Calculated properties

Crystal; Space group; System; Method; Remark; Computed band gap Eg [eV]; measured
NbRhSi; F-43m; -; DFT-r2SCAN; -; 0.67; -
Ba3SrNb2O9; P-3m1; -4.5% biaxial strain in the (10-10) plane; SCAN0; -; 5.42; -
TiFe2Si; Fm-3m; -; DSH; -; 1.98; TiFe2Si (full Heusler L2_1, Fm-3m): band gap = 0.4 eV (film, 300 K, optical absorption)
Lu6AlGaN2; Fm-3m; -; DFT-HSE06; -; 0.00; -
NbB4; P6_3/mmc; -; DFT-r2SCAN; -; 0.00; -
ScPtCuIn; F-43m; on the lattice of ScPtPdIn; DFT (LDA); -; 0.00; -
Cu2CdGeTe4; I-42m; -; MS2; doubtful: the gap is so narrow that the bands may be crossed or inverted; 0.05; -
Sc2PBi; P63/mmc; -; DFT-HSE06; -; 0.00; -
Hf2NbVN2; Pm; -; DFT-HSE06; -; 0.00; -
SnSiGe2; P-4m2; -2.25% biaxial strain in the (001) plane, other dimensions held; DFT-HSE06; -; 0.69; -
TaSiP2; Amm2; -; rVV10; -; 0.00; -
Mg2Zn3O5; Cm; -; evGW@r²SCAN; -; 4.40; Zn0.6Mg0.4O (alloy, wurtzite, P63mc): optical gap = 4.35 eV (film, 298 K, direct-gap plot, excitonic edge, barrier layer, optical transmittance)